{"compound": "C10H6O6", "space_group": "C2/c", "method": "HSE06+D3", "cell volume per atom [Å^3/atom]": 10.1, "expt.": "volume 10.47 Å³/atom (296 K, diffraction)"}
{"compound": "Sn3Si3C4Ge2", "space_group": "Cm", "system": "+1.6% biaxial strain in the (001) plane", "method": "DFT-r2SCAN", "cell volume per atom [Å^3/atom]": 16.9}
{"compound": "HfTaW2C4", "space_group": "C2/m", "method": "PET-OMat-S (machine-learned potential)", "lowest zone-centre optic mode frequency (negative when imaginary) [1/cm]": 70.44}
{"compound": "Ru5RhAl6", "space_group": "Cmmm", "method": "vdW-DF3-opt1", "electronic density of states near the Fermi level (within about 0.4 eV) [states/eV per atom]": 0.667}